* Ca2MnNiSi2 (P4/nmm): r²SCAN mean atomic volume 19.5 Å^3/atom
* YNiB4 (Cmmm): r²SCAN mean atomic volume 9.6 Å^3/atom
* ZrI3 (zirconium triiodide) (R32, no. 155): r2SCAN+D4 mean atomic volume 37.8 Å^3/atom; vs lab value: ZrI3 (P63/mcm): volume 37.78 Å³/atom (diffraction)
* MnGeTe3 (R-3): GGA-PBE mean atomic volume 29.2 Å^3/atom
* NiLaH7 (P63/mmc, no. 194): r²SCAN mean atomic volume 7.9 Å^3/atom
* PtMgLiSb (F-43m, no. 216): GGA-PBE mean atomic volume 17.5 Å^3/atom
* YOs2P2 (I4/mmm): r²SCAN mean atomic volume 15.8 Å^3/atom
* RbH2I2 (P-4m2): r²SCAN mean atomic volume 30.8 Å^3/atom